First-principles data

r²SCAN+rVV10 run on D022 TaAl3 finished: mean atomic volume = 15.6 Å3/atom; vs observed: volume 15.75 Å³/atom (293 K, diffraction)
DFT-r2SCAN run on Gd3Ni2 (space group C2/m, No. 12) finished: mean atomic volume = 23.1 Å3/atom; vs observed: volume 23.18 Å³/atom (293 K, diffraction)
DFT-r2SCAN run on YNiSi2 (space group Cmcm, No. 63) finished: mean atomic volume = 16.1 Å3/atom
DFT-r2SCAN run on Ba2BiScO6 (space group Fm-3m, No. 225) finished: mean atomic volume = 14.7 Å3/atom
DFT-r2SCAN run on ZrIr4AuAl2 (space group P4/mmm) finished: mean atomic volume = 14.9 Å3/atom
DFT-r2SCAN run on BiCuMnO6 (space group P312, No. 149) finished: mean atomic volume = 10.7 Å3/atom
r²SCAN+rVV10 run on LaPt (space group Cmcm) finished: mean atomic volume = 24.9 Å3/atom
DFT-r2SCAN run on NaMgVO4 (space group R-3, No. 148) finished: mean atomic volume = 13.7 Å3/atom
r²SCAN+rVV10 run on matlockite-type PbBrF finished: mean atomic volume = 21.9 Å3/atom; vs observed: volume 22.10 Å³/atom (diffraction)
DFT-r2SCAN run on Li2CuO2 (space group Immm, No. 71) finished: mean atomic volume = 9.8 Å3/atom; vs observed: volume 9.62 Å³/atom (diffraction)
r²SCAN+rVV10 run on Mo3B2S9 (space group P-62m, No. 189) finished: mean atomic volume = 18.1 Å3/atom
DFT-r2SCAN run on BaGeSi3O9 (space group Ama2) finished: mean atomic volume = 12.7 Å3/atom
DFT-PBEsol run on LuPt2Si2 (space group C2/m, No. 12) finished: mean atomic volume = 16.8 Å3/atom; vs observed: LuPt2Si2 (I4/mmm): volume 16.67 Å³/atom (diffraction)
DFT-r2SCAN run on Ag2Si2O5 (space group P21, No. 4) finished: mean atomic volume = 14.3 Å3/atom
DFT-PBE run on Ba2Lu4Rh11 (space group P-3m1, No. 164) finished: mean atomic volume = 20.0 Å3/atom
DFT-r2SCAN run on CaAg2 (space group Imma) finished: mean atomic volume = 23.0 Å3/atom; vs observed: volume 23.05 Å³/atom (diffraction)
HSE06+D3 run on Cu2CdI4 (space group I-42m) finished: mean atomic volume = 31.1 Å3/atom
DFT-PBE run on BaSrIr4 (space group F-43m, No. 216) finished: mean atomic volume = 20.0 Å3/atom
r²SCAN+rVV10 run on CdSb2Te4 (space group R-3m, No. 166) finished: mean atomic volume = 31.4 Å3/atom
DFT-r2SCAN run on KBaFe2O6 (space group R-3m) finished: mean atomic volume = 12.5 Å3/atom
DFT-r2SCAN run on pre-perovskite PbTiO3 (space group I4/m, No. 87) finished: mean atomic volume = 14.7 Å3/atom; vs observed: volume 14.65 Å³/atom (293 K, diffraction)
DFT-PBE run on Ni2Ir3Pt2Be2 (space group I4/mmm, No. 139) finished: mean atomic volume = 12.4 Å3/atom
DFT-PBE run on Ba3Mg4Si4 (space group I4/mmm, No. 139) finished: mean atomic volume = 26.3 Å3/atom
DFT-PBE run on CoO2 (space group P-3m1) finished: mean atomic volume = 12.0 Å3/atom; vs observed: CoO2 (Cm): volume 10.12 Å³/atom (diffraction)